We ran r2SCAN+rVV10 on Cr3W3Os2S8 (space group P1) and found that its theoretical Eg is 0.00 eV.

We ran r2SCAN+SOC on the (10-10) β-CN2Sr surface (3.4 Å thick) and found that its theoretical Eg is 1.86 eV.

When the (10-11) Cr6Ge6Sc surface (space group #191) (3.8 Å thick) is calculated with HSE, the theoretical Eg is 0.00 eV.

When Ga4MgV2 (space group #139) is calculated with optB88-vdW, the density of states within about 0.4 eV of the Fermi energy is 0.593 states/eV per atom.

When the (100) RuVW surface (space group #129) (4.5 Å thick) is calculated with GGA-PBEsol, the WF is 4.13 eV.

When AgFeO4 (space group #88) is calculated with r²SCAN, the density of states within about 0.4 eV of the Fermi energy is 0.498 states/eV per atom.

When the (100) Ag5F4S surface (space group #87) (7.8 Å thick) is calculated with HSE, the WF is 6.00 eV.

We ran r²SCAN on Al2Li4S3Se5Tl2 (space group #1) (remark: doubtful: it includes the strain energy of another functional's geometry) and found that its E_form is -1.06 eV atom⁻¹.

We ran r2SCAN+D3(BJ) on LaGeI (space group P-3m1) and found that its unit cell dimension a is 4.388 Å and its c-axis lattice parameter is 11.69 Å. Measurements on it find a = 4.272, c = 11.835 Å.

We ran HSE on Sb substituting for Sn in Ca3ZnAl3Sn2 (space group P31m) (1 in 12) and found that its density of states within about 0.4 eV of the Fermi energy is 0.287 states/eV per atom.

When KRhSSe (space group #12) is calculated with SOGGA (remark: doubtful), the electron effective mass is 0.51 mₑ.

When Au3Ba2 (space group #63) is calculated with SG4 (remark: doubtful: it includes the strain energy of another functional's geometry), the E_form is -0.60 eV atom⁻¹.

When the (11-20) surface of HfZrPd4In2 (space group P-6m2) (8.9 Å film) is calculated with r²SCAN, the WF is 4.33 eV.

We ran GGA-PBEsol on the (100) PdTa5 surface (space group #65) (4.6 Å thick) and found that its surface energy σ is 2.48 J/m2.

When CaGaGeRh2 (space group #129) is calculated with GGA-PBEsol, the density of states within about 0.2 eV of the Fermi energy is 0.396 states/eV per atom, the Voigt–Reuss–Hill shear modulus is 36.90 GPa, the isotropic Young's modulus in the Voigt–Reuss–Hill (VRH) scheme is 100.8 GPa, the C11 is 167.5 GPa, the C12 is 88.16 GPa and the C13 is 114.5 GPa.

We ran HSE06+D3(BJ) on TaSn2S3Te3 (space group Cm) and found that its density of states within about 0.4 eV of the Fermi energy is 0.270 states/eV per atom.